Simulation summary

With r2SCAN, we obtain for In substituting for Si in MgCu2SiS4 (Pmn21) (1 out of 4) an a-axis length of 7.572 angstrom, a b-axis lattice constant of 6.498 angstrom, a length of lattice vector c of 6.234 angstrom, an average nearest-neighbor distance at the 4-coordinate dopant site of 2.442 angstrom and a relative variation of the volume per atom of 2.873 %.

As measured, As2Te3 (C2/m) has a = 14.4 Å (300 K, on the paper's own axes). With rVV10, we obtain for α-As2Te3 (C2/m) an a-axis length of 14.55 angstrom, a b-axis lattice constant of 4.136 angstrom, a length of lattice vector c of 10.18 angstrom and an angle between the a and c axes of the conventional cell of 96.54 deg.

With r2SCAN, we obtain for Hg substituting for In in D019 Ti3In (1 out of 6) an a-axis length of 5.883 angstrom, a length of lattice vector c of 4.782 angstrom, an average nearest-neighbor distance at the 12-coordinate dopant site of 2.942 angstrom and a relative variation of the volume per atom of -0.345 %.

With HSE06, we obtain for In substituting for Ga (next to 3 N and 1 P) in Ga3N2P (R3) (1 in 24) an a-axis length of 5.933 angstrom, a length of lattice vector c of 16.79 angstrom, an average nearest-neighbor distance at the 4-coordinate dopant site of 2.287 angstrom and a relative variation of the volume per atom of 1.069 %.

With r2SCAN, we obtain for Pb substituting for Ga in ordered Ga0.25Al0.75Sb (Pm) (1 out of 4) an a-axis length of 7.213 angstrom, a b-axis lattice constant of 4.380 angstrom, a length of lattice vector c of 7.590 angstrom, an average nearest-neighbor distance at the 4-coordinate dopant site of 2.954 angstrom and a relative variation of the volume per atom of 2.257 %.

With r2SCAN, we obtain for CaRuRhC2 (I-4m2) an a-axis length of 3.721 angstrom, a length of lattice vector c of 10.14 angstrom, a mass per unit volume of 6.341 g/cm^3, a mean nearest-neighbor separation of 2.274 angstrom and a smallest interatomic separation of 2.069 angstrom.

Calculations on HfTe (P4/nmm) with r2SCAN+D3(BJ) yield an a-axis length of 3.701 angstrom, a length of lattice vector c of 7.191 angstrom, a mass per unit volume of 10.32 g/cm^3, a mean nearest-neighbor separation of 2.928 angstrom and an average interlayer spacing of 7.191 angstrom.

With r2SCAN, we obtain for C substituting for N (next to 1 Nb, 1 Ta and 4 Ti) in Ti2TaNbN4 (I4/mmm) (1 out of 20) an a-axis length of 4.337 angstrom, a length of lattice vector c of 8.644 angstrom, an average nearest-neighbor distance at the 6-coordinate dopant site of 2.124 angstrom and a relative variation of the volume per atom of 0.332 %.

Calculations on La5B2N4O2 (P-1) with r2SCAN yield an a-axis length of 3.652 angstrom, a b-axis lattice constant of 6.510 angstrom and a length of lattice vector c of 9.042 angstrom.

With r2SCAN, we obtain for Ba2Ga3Al (Fmmm) an a-axis length of 8.879 angstrom, a b-axis lattice constant of 10.36 angstrom and a length of lattice vector c of 15.37 angstrom.

Calculations on Br substituting for Se in TiNbSe (P4/nmm) (1 out of 8) with r2SCAN+D3(BJ) yield an a-axis length of 3.345 angstrom, a length of lattice vector c of 9.883 angstrom, an average nearest-neighbor distance at the 5-coordinate dopant site of 2.712 angstrom and a relative variation of the volume per atom of 0.771 %.

With r2SCAN, we obtain for In substituting for Al in Pt4Pd3Al (C2/m) (1 out of 4) an a-axis length of 5.553 angstrom, a b-axis lattice constant of 5.553 angstrom, a length of lattice vector c of 8.272 angstrom, an average nearest-neighbor distance at the 12-coordinate dopant site of 2.788 angstrom and a relative variation of the volume per atom of 1.283 %.

With r2SCAN, we obtain for Ti4CoBi2 (C2/c) an a-axis length of 11.61 angstrom, a b-axis lattice constant of 10.54 angstrom and a length of lattice vector c of 4.852 angstrom.

Calculations on Ag substituting for Li (site 1 of 3) in Li3NpO4 (Fmmm) (1 out of 12) with PBEsol yield an a-axis length of 6.321 angstrom, a b-axis lattice constant of 8.405 angstrom, a length of lattice vector c of 12.86 angstrom, an average nearest-neighbor distance at the 6-coordinate dopant site of 2.376 angstrom and a relative variation of the volume per atom of 3.510 %.

Experimentally, NiSi (Pnma) has a = 5.178, b = 3.331 Å (orthorhombic Pnma, Pnma setting, powder XRD, on the paper's own axes) and a density of 5.86 g/cm³ (B31 (MnP type)). With r2SCAN, we obtain for MnP-type nickel monosilicide (Pnma) an a-axis length of 5.140 angstrom, a b-axis lattice constant of 3.315 angstrom, a length of lattice vector c of 5.588 angstrom, a mass per unit volume of 6.054 g/cm^3, a mean nearest-neighbor separation of 2.265 angstrom and an average distance d_avg from Ni to the 10 nearest atoms of 2.470 angstrom.

Calculations on Se substituting for Cl in La3Ga4Cl (I4/mcm) (1 out of 4) with r2SCAN yield an a-axis length of 8.211 angstrom, a length of lattice vector c of 11.48 angstrom, an average nearest-neighbor distance at the 6-coordinate dopant site of 2.997 angstrom and a relative variation of the volume per atom of 0.808 %.